ordered TlI0.5Br0.5 in No. 63 by HSE06 → computed VBM–CBM gap 2.51 eV
AgAlSnSe4 in No. 82 by HSE06 → computed VBM–CBM gap 2.09 eV; vs experiment: AgAlSnSe4 (tetragonal): band gap 1.85 eV
LiCaAl in Imma by r2SCAN → computed VBM–CBM gap 0.00 eV
alpha-lithium aluminate by r2SCANh → computed VBM–CBM gap 8.50 eV
SiS2 (silicon disulfide) in No. 115 by HSE06 → computed VBM–CBM gap 2.68 eV
Tl2YSbS4 in No. 13 by HSE06 → computed VBM–CBM gap 1.42 eV
Lu2IrH2 in I4/mmm by r2SCAN → computed VBM–CBM gap 0.00 eV
PrYO3 in Pnma by HSE06 (remark: 4f levels left out) → computed VBM–CBM gap 6.26 eV
AgZn2InS4 in No. 31 by GW (G₀W₀@r2SCAN) → computed VBM–CBM gap 2.45 eV; vs experiment: Ag0.5In0.5ZnS2 (alloy): optical gap 1.95 eV (solid solution of ZnS and AgInS2)
SrCu2O2 in No. 141 by DD-r2SCANH with spin-orbit coupling → computed VBM–CBM gap 3.53 eV; vs experiment: band gap 3.2 eV (p-type)
CaBiO2Br in No. 63 by an optimally tuned hybrid with spin-orbit coupling → computed VBM–CBM gap 5.31 eV
Al4As2O9 in No. 165 by HSE06 → computed VBM–CBM gap 5.54 eV
Hg3As2O6 in No. 149 by HSE06 → computed VBM–CBM gap 0.00 eV
CuZn4Te4Br in No. 8 by HSE06 → computed VBM–CBM gap 2.19 eV
Cs2TeO3 (cesium tellurite) in No. 147 by DD-r2SCANH with spin-orbit coupling → computed VBM–CBM gap 6.40 eV
In3Te4Cl in No. 8 by DD-r2SCANH with spin-orbit coupling → computed VBM–CBM gap 1.54 eV
CaMnZnP2 in P3m1 by HSE06 → computed VBM–CBM gap 1.28 eV
ordered LiMg0.5Hg0.5 in No. 216 by r2SCAN → computed VBM–CBM gap 0.00 eV
YSeF (yttrium fluoroselenide) in No. 62 by HSE06 → computed VBM–CBM gap 3.77 eV
RbScZnPo3 in Cmcm by HSE06 → computed VBM–CBM gap 1.33 eV
Zr(SeO3)2 (zirconium selenite) in No. 147 by HSE06 → computed VBM–CBM gap 5.12 eV
CaSnSiO5 in C2/c by HSE06 → computed VBM–CBM gap 5.41 eV
LuRu3B2 in No. 191 by r2SCAN → computed VBM–CBM gap 0.00 eV; vs experiment: band gap 0 eV (a metal, no gap)
Ca5As6P2 in No. 12 by HSE06 → computed VBM–CBM gap 1.61 eV
K2AgNbO4 in No. 25 by r2SCAN → computed VBM–CBM gap 2.27 eV
FrLaO2 in P63/mmc by HSE06 → computed VBM–CBM gap 4.15 eV
BaZn2O3 in No. 36 by r2SCAN → computed VBM–CBM gap 2.40 eV
K2PdH4 in No. 139 by HSE06 → computed VBM–CBM gap 3.93 eV
NaBiNb2O7 in No. 19 by HSE06 → computed VBM–CBM gap 3.99 eV
K3SbSeS3 in No. 161 by HSE06 → computed VBM–CBM gap 3.12 eV
RbBeBr3 in No. 160 by r2SCAN → computed VBM–CBM gap 4.75 eV
Na2RhH5 in No. 123 by r2SCAN → computed VBM–CBM gap 0.80 eV